| Formula | Space group | Case | Method | Remark | Result | measured |
|---|---|---|---|---|---|---|
| MoFeP(001) | #62 | film thickness 13.3 Å | DFT-PBEsol | doubtful | density of states within about 0.2 eV of the Fermi energy 1.015 states/eV per atom | - |
| In4As3Sb | P-43m | - | LAK | - | formation enthalpy -0.40 eV/atom | - |
| double perovskite Ba2MnMoO6 | - | Rb dopant on a Ba site (RbBa), with 25% rubidium | DFT-PBEsol | - | density of states within about 0.4 eV of the Fermi energy 0.295 states/eV per atom; spin polarisation near the Fermi level 7.21 %; M_tot per cell 6.037 Bohr magnetons; maximum local spin moment 3.023 Bohr magnetons | - |
| 4H-stannic sulfide | - | - | PBE+D3(BJ) | - | formation enthalpy -0.55 eV/atom | SnS2 (hexagonal, P-3m1): formation enthalpy -153.6 kJ/mol (298.15 K) |
| TaMoS3Te | P3m1 | neutral S vacancy (site 3 of 3), 24-atom cell, from the pure elements | PBE+D3(BJ) | - | E_form 3.55 eV | - |
| Pt3AuBi2Sn2 | P3m1 | - | DFT-PBE | - | mean atomic volume 23.1 Å3/atom | - |
| YAlO3 | R-3c | (11-20) surface, 5.3 Å film | DFT-PBEsol | doubtful: it includes the strain energy of another functional's geometry | γ_surf 1.39 J/m2 | - |
| Ag (metallic silver) | - | (111) surface plane, film thickness 11.7 Å | MEAM (force field) | - | γ_surf 0.83 J/m2 | Ag (Fm-3m): mean surface energy 1.14 J/m² (crystal-vapor) |
| LaAuO2 | R-3m | (11-20) surface, 7.8 Å film | HSE03 | - | calculated bandgap energy 3.38 eV | - |
| SiO2 (silicon(IV) oxide) | - | slab cut parallel to the (110) plane, thickness ≈ 9 Å, Se substituted for the outermost O | optB88-vdW | doubtful | density of states within about 0.2 eV of the Fermi energy 0.149 states/eV per atom | - |
| MnBi2Te4 | #166 | - | DFT (LDA) | doubtful: the gap is so narrow that the bands may be crossed or inverted | calculated bandgap energy 0.09 eV | band gap 0.17 eV (single crystal, 30 K, infrared interband onset) |
| Ga5P4As(100) | #44 | film thickness 3.9 Å | DFT-PBE | - | calculated smallest direct gap 1.863 eV | GaP0.8As0.2 (alloy, F-43m): smallest direct gap 2.44 eV (polycrystal, 1e+17 carriers per cm³, 300 K, electroreflectance) |
| Sr3LaSi8 | #155 | Ga dopant on a Si site (GaSi) (site 1 of 2), 1 out of 16 | DFT-PBE | - | substitutional energy -0.24 eV | - |
| PtPdTe2S2 | #6 | - | PW91 | - | density of states within about 0.4 eV of the Fermi energy 0.358 states/eV per atom | - |
| Ga2NP | #156 | - | revTPSS | - | density of states within about 0.4 eV of the Fermi energy 0.069 states/eV per atom | - |
| CdZnCl2Br2 | #8 | 2D form, 2-layer stack | r2SCAN+D3(BJ) | - | cleavage energy 0.21 J/m2 | - |
| BaCaAl4 | Pmmm | - | DFT-PBEsol | - | density of states within about 0.4 eV of the Fermi energy 0.640 states/eV per atom | - |
| rock-salt hafnium(III) nitride | #225 | O dopant on a N site (ON), 1 out of 27 | DFT-PBE | doubtful | substitutional energy -0.92 eV | - |
| PdAu3 | #225 | - | PET-MAD-S 1.6 (machine-learned potential) | - | formation enthalpy -0.04 eV/atom | PdAu3 (alloy, Fm-3m): formation enthalpy -32 kJ/mol (298 K, direct reaction calorimetry) |
| CdSnS3 | #148 | Tl dopant on a Cd site (TlCd), 1 out of 6 | DFT-PBE | - | substitutional energy 1.09 eV | - |
| Pb6S5Se(10-10) | #164 | film thickness 10.9 Å | hybrid DFT (HSE06) | - | E_vac − E_CBM 3.85 eV | - |
| zinc-blende iron mononitride(110) | - | film thickness 9.0 Å | DFT-PBE | doubtful | E_vac − E_F 5.04 eV | - |
| TaNbCN | #160 | P dopant on a C site (PC), 1 out of 7 | DFT (LDA) | - | substitutional energy 2.13 eV | - |
| Al4PSbAs2 | Pm | - | PBE+D3(BJ) | - | theoretical Vickers hardness (H_v, empirical model) 6.012 GPa; polycrystalline longitudinal elastic wave velocity v_l 5.831 km s⁻¹; transverse sound velocity v_t of the polycrystalline aggregate 3.321 km s⁻¹; θ_D from elastic constants 383.1 K | - |
| WMoN | #10 | - | DFT (r2SCAN) | - | formation enthalpy -0.23 eV/atom | - |
| Na2TaNbO6 | #83 | - | DFT-PBE | doubtful | conduction-band effective mass 0.43 mₑ | - |
| wurtzite BeO | P63mc | (10-10) surface, 7.0 Å film | PET-OMat-S (machine-learned potential) | - | γ_surf 1.31 J/m2 | - |
| vanadium aluminium carbide MAX phase | - | Sn dopant on an Al site (Sn(Al)), 1 out of 8 | DFT (r2SCAN) | - | lattice parameter a 2.906 Å; unit-cell edge length c 13.13 Å; average bond length at the dopant site (12 nearest neighbors) 2.836 Å; ΔV_atom/V_atom 1.474 % | - |
| Si6C5Ge | #146 | neutral C monovacancy (VC) (site 3 of 3), 24-atom supercell, referenced to the pure elements | DFT-PBEsol | - | E_form 3.10 eV | - |
| Y2PBr3 | P4/mmm | - | DFT-PBE | doubtful | density of states within about 0.4 eV of the Fermi energy 0.254 states/eV per atom | - |
| ScInN2 | #166 | - | r2SCAN+D3(BJ) | - | single-crystal elastic constant C13 102.8 GPa; single-crystal elastic constant C33 385.8 GPa; single-crystal elastic constant C44 97.44 GPa; Voigt-Reuss-Hill Poisson ratio ν_VRH 0.252; polycrystalline longitudinal elastic wave velocity v_l 7.476 km s⁻¹; transverse sound velocity v_t of the polycrystalline aggregate 4.303 km s⁻¹ | - |
| GaAlSb2(11-20) | #160 | film thickness 6.5 Å | revPBE+D3(BJ) | doubtful: it includes the strain energy of another functional's geometry | γ_surf 0.87 J/m2 | - |